Simulation summary

Q: What does DFT (r2SCAN) give for Ge1 Sn1 (Imm2) (uniaxial [010] strain of +1.2%)?
A: The average volume per atom is 29.0 Å^3/atom.

Q: What does DFT (PBE) give for Na1 Pd10 Y1 (P6/mmm)?
A: The average volume per atom is 18.3 Å^3/atom.

Task: estimate the PET-OMat-S+D3(BJ) (machine-learned potential) result for rock-salt MgSe (Fm-3m) (+0.75% uniaxial strain along [110]).
Answer: average volume per atom 20.0 Å^3/atom

Task: estimate the PET-OMAD-S+D3(BJ) (machine-learned potential) result for S3 Se1 W2 (P3m1).
Answer: average volume per atom 17.1 Å^3/atom

Task: estimate the PET-OMat-S (machine-learned potential) result for Ag1 Sb3 Ta2 (P-4m2).
Answer: average volume per atom 21.2 Å^3/atom

Task: estimate the DFT (PBE) result for WCo3 (Pm-3m).
Answer: average volume per atom 11.6 Å^3/atom
When WCo3 (P63/mmc) is measured, the volume is 11.69 Å³/atom (diffraction).

Q: What does AM05 give for Hf1 O8 Zr3 (P-4m2) (+1.5% isotropic strain within the (100) plane)?
A: The average volume per atom is 11.3 Å^3/atom.

Q: What does r2SCAN+D3(BJ) give for S3 Se1 Sn2 (P-3m1)?
A: The average volume per atom is 23.5 Å^3/atom.

Task: estimate the DFT (PBEsol) result for Mg3ZnO4 (Pm-3m).
Answer: average volume per atom 9.7 Å^3/atom

Task: estimate the DFT (PBEsol) result for Ge7 Sn3 (R3m) (+1.5% isotropic strain within the (0001) plane).
Answer: average volume per atom 27.5 Å^3/atom

Task: estimate the WC result for TaNbP4 (Cm) (+1.2% uniaxial strain along [100]).
Answer: average volume per atom 15.9 Å^3/atom

Q: What does DFT (PBEsol) give for Ca1 Ge4 Ni4 Zr1 (C2/m)?
A: The average volume per atom is 15.2 Å^3/atom.

Q: What does DFT (PBE) give for Ge1 Ir2 Pt2 Si3 (Pm)?
A: The average volume per atom is 15.3 Å^3/atom.

Q: What does DFT (PBE) give for S (P3_121)?
A: The average volume per atom is 32.3 Å^3/atom.
Experimentally, S (Fddd) has a volume of 26.15 Å³/atom (293 K, diffraction).

Q: What does DFT (PBE) give for Co9 Ge2 Nd1 (I4_1/amd)?
A: The average volume per atom is 12.9 Å^3/atom.

Q: What does DFT (PBEsol) give for CaCu5-type GdCu5?
A: The average volume per atom is 14.4 Å^3/atom.
As measured, it has a volume of 14.93 Å³/atom (diffraction).

Q: What does DFT (PBEsol) give for C (R-3)?
A: The average volume per atom is 5.6 Å^3/atom.
As measured, C (Fd-3m) has a volume of 5.67 Å³/atom (323 K, diffraction).

Task: estimate the DFT (PBEsol) result for Ge1 In2 O7 Si1 (Cm) (uniaxial [100] strain of -3%).
Answer: average volume per atom 12.4 Å^3/atom

Task: estimate the DFT (PBEsol) result for Mn1 Se2 (Pa-3).
Answer: average volume per atom 16.2 Å^3/atom

Q: What does DFT-LDA give for PbSiC2 (P3m1) (-3% biaxial strain in the (0001) plane)?
A: The average volume per atom is 12.6 Å^3/atom.

Task: estimate the PET-OMat-S (machine-learned potential) result for Cd1 S1 Se2 Zn2 (Cm).
Answer: average volume per atom 24.3 Å^3/atom

Task: estimate the MEAM (force field) result for L10 CoNi (P4/mmm) (at 15 GPa).
Answer: average volume per atom 10.3 Å^3/atom

Q: What does SevenNet-l3i5 (machine-learned potential) give for Au3Zn (Pm-3m)?
A: The average volume per atom is 17.2 Å^3/atom.
Measurements on Au3Zn (Cmce) find a volume of 16.26 Å³/atom (diffraction).

Task: estimate the DFT (PBEsol) result for Ga1 O6 Sb1 Sr2 (P4/mbm).
Answer: average volume per atom 12.3 Å^3/atom

Task: estimate the PET-MAD-S 1.6 (machine-learned potential) result for Pb4S3Se (R-3m) (-1.6% uniaxial strain along [0001]).
Answer: average volume per atom 27.3 Å^3/atom

Q: What does GFN1-xTB (tight binding) give for Mo1 S4 W1 (P-6m2) (remark: doubtful: it relaxed to a cell whose proportions differ from the given one's by over 8%)?
A: The average volume per atom is 17.3 Å^3/atom.

Task: estimate the PET-OMat-S (machine-learned potential) result for Hf1 Mo1 N2 (P-6m2).
Answer: average volume per atom 10.9 Å^3/atom

Task: estimate the PBE+D3(BJ) result for Se4 V1 W1 (P-6m2).
Answer: average volume per atom 19.6 Å^3/atom

Task: estimate the SevenNet-l3i5 (machine-learned potential) result for Ni1 O1 (R-3m).
Answer: average volume per atom 9.4 Å^3/atom
In the lab, Ni1 O1 (Fm-3m) shows a volume of 9.11 Å³/atom (diffraction).

Q: What does PET-OMat-S (machine-learned potential) give for Co3 Ir1 (P-6m2) (+2% isotropic strain within the (0001) plane)?
A: The average volume per atom is 12.4 Å^3/atom.

Task: estimate the MACE-MPA-0 (machine-learned potential) result for Cu2 Ti1 Zr1 (Cm).
Answer: average volume per atom 16.1 Å^3/atom

Q: What does DFT (PBE) give for Cd1 Hg2 Mg1 Se4 (Pmm2)?
A: The average volume per atom is 29.5 Å^3/atom.